Ta3Sb (Pm-3n)
functional: r2SCAN
net magnetization: 0.0 μ_B/atom

B$_5$CN (C2, monoclinic)
functional: PBE
enthalpy of formation: -0.3 eV atom⁻¹

CdGa$_4$Sb$_4$Te (Imm2, orthorhombic)
functional: r²SCAN+rVV10
volumetric mass density: 5.65 g cm⁻³
signed distance to the hull of all other phases (positive above): 30 meV/atom
atomization energy per atom: 2.95 eV atom⁻¹

Ni2FeSe4 (C2/m)
functional: r2SCAN
net magnetization: 0.3 μ_B/atom

delta-dinickel silicide
functional: r2SCAN
volume per atom: 11 Å³ per atom
measured: volume = 10.92 Å³/atom (diffraction)

AlH$_2$S$_4$Sc (P1, triclinic)
functional: G0W0 with the Bethe-Salpeter equation (from r²SCAN)
lowest direct exciton energy (G0W0+BSE): 3.74 eV
computed exciton binding energy E$_b$ accounted for in the optical band gap: 0.79 eV

manganese(II) fluoride (MnF$_2$) (I4/mcm, tetragonal)
functional: PBE
site magnetic moment (max.): 4.34 Bohr magnetons
magnetic polarization J: 0.00 T
energy change from FM to the most stable non-FM ordering: -28 meV per magnetic atom
measured: MnF2 (rutile, P42/mnm): ordered moment = 5 μB (for Mn)

VOF (Pna21)
functional: r²SCANh
site magnetic moment (max.): 1.51 Bohr magnetons
magnetic polarization J: 0.73 T
energy change from FM to the most stable non-FM ordering: 11 meV per magnetic atom